RbTlTeSe₄ (Cm, monoclinic) was studied in MACE-MPA-0 (machine-learned potential), where its K_0 equals 16 GPa. copper (Cu) was studied in DFT (PBEsol), where its volume per atom equals 11.3 Å^3/atom. When it is measured, the volume is 11.79 Å³/atom (293 K, diffraction). Within PET-OMat-S (machine-learned potential), HgAl2Se2Te2 (C2) is found to have a K_0 of 28 GPa. In4BAs3Sb2 (Cm) was studied in DFT (PBEsol), where its calculated band gap equals 0.00 eV. CaClI (C2/m, monoclinic) (under 0.5 GPa pressure) was studied in rVV10, where its volume per atom equals 33.2 Å^3/atom. Within DFT (PBEsol), Rb₃AlH₆ (Fm3̄m, cubic) is found to have a Hill-averaged Poisson ratio of 0.319, a polycrystalline longitudinal elastic wave velocity v_l of 3.480 km s⁻¹, a polycrystalline shear wave velocity of 1.793 km s⁻¹ and a θ_D from the mean sound velocity of 234.0 K. Within DFT (r2SCAN), Ta₄Mo₃ (P6/mmm, hexagonal) (in the Ta₄Cr₃ lattice) is found to have a min. optical phonon freq. at Γ (imag. as negative) of 105.3 1/cm. Within PET-OMat-S+D3(BJ) (machine-learned potential), CsCl-type potassium hydride (Pm3̄m, cubic) (-1.2% (001) biaxial strain) (remark: without LO-TO splitting) is found to have an ω_max(Γ) of 475 1/cm. Within r²SCAN+SOC, LaInTe (P4/nmm, tetragonal) (remark: doubtful: it includes the strain energy of another functional's geometry) is found to have an E_form of -1.16 eV/atom. L12 PtNi₃ (Pm3̄m, cubic) was studied in DFT (PBEsol), where its volume per atom equals 11.7 Å^3/atom. Within DFT (r2SCAN), YInCO (R3̄m, rhombohedral) (remark: without LO-TO splitting) is found to have an ω_max(Γ) of 589 1/cm. Within DFT (PBEsol), LaNiO2 (P4/mmm) (-2.4% biaxial strain in the (001) plane) is found to have a unit-cell edge length a of 3.792 Å, a length of lattice vector c of 3.407 Å, a calculated density of 7.782 g cm⁻³, a ⟨d_NN⟩ of 2.059 Å, a shortest Ni nearest-neighbour distance of 1.896 Å and a longest Ni–neighbour distance in the first coordination sphere of 1.896 Å. Experiment gives unstrained LaNiO2 (infinite-layer tetragonal, P4/mmm) a = 3.958, c = 3.363 Å (300 K, powder XRD). Within hybrid DFT (HSE06), Y₃Co₂Ga (P4/mmm, tetragonal) (-0.75% (001) biaxial strain) (remark: doubtful) is found to have a magnetization M of 0.25 μB per atom. Ag3Al5 (Cmm2) was studied in EAM (force field), where its volume per atom equals 16.7 Å^3/atom. orthorhombic copper germanate was studied in PBEsol+D3(BJ) (remark: not the ground state), where its magnetization M equals 0.18 μB per atom. Within hybrid DFT (HSE06), Sn₂HfSiO₈ (C2/m, monoclinic) is found to have a calculated band gap of 4.27 eV. Within DFT (PBEsol), Mg₂PdO₄ (Cmmm, orthorhombic) is found to have a volume per atom of 10.8 Å^3/atom. LiAgGa₂S₄ (I4̄2m, tetragonal) was studied in r²SCAN+D3(BJ), where its calculated direct band gap equals 1.934 eV. LaSc2Ga3 (P4/mmm) was studied in DFT (PBEsol), where its E_form equals -0.62 eV/atom. Ba₂IrZnO₆ (Fm3̄m, cubic) (+2% (001) biaxial strain) was studied in PET-OMat-S (machine-learned potential) (remark: not the ground state; without LO-TO splitting), where its ω_max(Γ) equals 696 1/cm. Sn₂TeS₂ (C2/m, monoclinic) was studied in rev-vdW-DF2, where its volume per atom equals 26.1 Å^3/atom. Within WC, TiMoNbIr (F4̄3m, cubic) is found to have an electronic DOS in a window of about ±0.2 eV centered on the Fermi energy of 0.655 states/eV per atom and an average electron speed at the Fermi level of 2.986 10⁵ m/s. NaH₃N₃C₃O₃Cl (R3m, rhombohedral) (-2.25% (0001) biaxial strain) was studied in PET-OMat-S (machine-learned potential), where its volume per atom equals 14.4 Å^3/atom. Within DFT (LDA), CaPbZr₂O₆ (Imm2, orthorhombic) is found to have an E_form of -3.30 eV/atom. Ag₄IrCu (I422, tetragonal) was studied in DFT (LDA), where its E_form equals 0.41 eV/atom. Zr₄CdGa (I422, tetragonal) (uniaxial strain ε = -1% along [110]) was studied in DFT (r2SCAN), where its min. optical phonon freq. at Γ (imag. as negative) equals 89.34 1/cm. 1T-SiTe2 (P-3m1) (-1.2% biaxial strain in the (0001) plane) was studied in rVV10 (remark: without LO-TO splitting), where its ω_max(Γ) equals 261 1/cm. Within DFT (r2SCAN), Al2SbBi (I-42d) (remark: doubtful) is found to have a directionally averaged lattice thermal conductivity κ_L at 300 K of 19.25 W/m-K, a κ_L perpendicular to c at 300 K of 19.43 W/m-K, a c-axis lattice thermal conductivity at 300 K of 18.88 W/m-K and a Tr(κ_L)/3 at 300 K with zero isotopic mass variance of 19.40 W/m-K. Within DFT (PBEsol), ZrNbPd₂Ga₂ (Pm, monoclinic) is found to have an electronic DOS in a window of about ±0.4 eV centered on the Fermi energy of 0.572 states/eV per atom, a largest normal-mode wavenumber at the simulation cell's Brillouin-zone center of 250.9 1/cm and an excess enthalpy over a mechanical mixture of I4mm NbPdGa and I4mm ZrPdGa of 6.689 meV/atom. β-Ga2O3 (C2/m) (-4.5% biaxial strain in the (001) plane, other dimensions held) was studied in HSEsol, where its calculated band gap equals 4.72 eV. Experimentally, unstrained Ga2O3 (β, C2/m) has a band gap of 4.6 eV. Within PET-MAD-S 1.6 (machine-learned potential), CdBeSSe (P4̄m2, tetragonal) (remark: without LO-TO splitting) is found to have an ω_max(Γ) of 562 1/cm. Within vdW-DF3-opt2, NaZnAs (P6̄m2, hexagonal) is found to have an E_form of -0.39 eV/atom.